formula & symmetry & system & theory & remark & result & experiment \\
\hline
BeSeTe$_{2}$Zn$_{2}$(11$\bar{2}$0) & P3m1, no. 156 & d$_{slab}$ = 10.2 Å & BEEF-vdW & doubtful: it includes the strain energy of another functional's geometry & surface energy 0.30 J/m² & - \\
Co$_{8}$Al intermetallic & I4/mmm, no. 139 & (001) face, d$_{slab}$ = 7.0 Å & DFT-PBEsol & - & net moment 1.38 μB per atom & - \\
Pd$_{8}$AuSn$_{2}$ intermetallic & C2/m, no. 12 & - & DFT (r2SCAN) & - & lattice constant a 14.16 Å; lattice constant b 4.103 Å; lattice constant c 6.473 Å; density 12.04 g/cm³; mean distance to the nearest neighbour 2.686 Å; β of the conventional cell 109.5 ° & - \\
magnesium zinc oxide MgZn$_{3}$O$_{4}$ & P2$_{1}$/m, no. 11 & - & DFT (r2SCAN) & - & lattice constant a 5.203 Å; lattice constant b 3.009 Å; lattice constant c 9.974 Å & - \\
silver aluminum sulfide AgAlS$_{2}$ & Pna2$_{1}$, no. 33 & (010) face, d$_{slab}$ = 7.9 Å & mBEEF & doubtful: it includes the strain energy of another functional's geometry & surface energy 0.46 J/m² & - \\
SrNi$_{4}$Ga$_{2}$ intermetallic & I4/mcm, no. 140 & (101) face, d$_{slab}$ = 10.5 Å & r2SCAN+rVV10 & - & surface energy 1.53 J/m² & - \\
ZrAgAl intermetallic & P31m, no. 157 & Ag$_\text{i}^{×}$ center, 27-atom supercell, referenced to the pure elements & r2SCAN+SOC & doubtful: it includes the strain energy of another functional's geometry & defect formation energy 2.24 eV & - \\
Ti2SiAsTe2 & - & sheet & DFT (LDA) & - & density of states within about 0.4 eV of the Fermi level 0.368 states/eV per atom & - \\
palladium copper oxide Pd$_{3}$CuO$_{6}$ & R3, no. 146 & H$_\text{i}^{×}$ center, 40-atom supercell, referenced to the pure elements & DFT (r2SCAN) & - & defect formation energy -0.24 eV & - \\
NbPd$_{12}$Sn$_{3}$ intermetallic & P4/mmm, no. 123 & Sn$_\text{Pd}^{×}$ center (site 2 of 5), 32-atom supercell, referenced to the pure elements & MACE-MPA-0 (machine-learned potential) & - & defect formation energy 1.49 eV & - \\
Cu$_{2}$GeHgS$_{3}$Te & Cm, no. 8 & - & hybrid DFT (HSE06) & - & energy of formation -0.34 eV per atom & - \\
La2Sc & - & (110) film, about 10 Å thick & HISS & - & computed band gap 0.00 eV & - \\
PdBiTe & P213 & - & PET-MAD-S 1.6 (machine-learned potential) & - & energy of formation -0.37 eV per atom & - \\
tantalum nitride TaN & P$\bar{6}$2m, no. 189 & Cr$_\text{Ta}$ center (6-fold site), 16.7% Cr doping & HISS & doubtful: the cells may differ in a second way, such as a distortion that only some of them made, so their differences needn't come from the stated change & net spin moment of the cell 1.26 μB; largest spin moment on one atom 2.306 μB & - \\
beta-MoNi$_{4}$ & - & - & PBEsol+DMFT & - & computed band gap 0.00 eV & band gap = 0 eV (metallic, no gap) \\
ruthenium iridium silicide Ru$_{2}$IrSi$_{3}$ & P4/mmm, no. 123 & (110) face, d$_{slab}$ = 4.2 Å & DFT (r2SCAN) & doubtful & density of states within about 0.2 eV of the Fermi level 0.546 states/eV per atom & - \\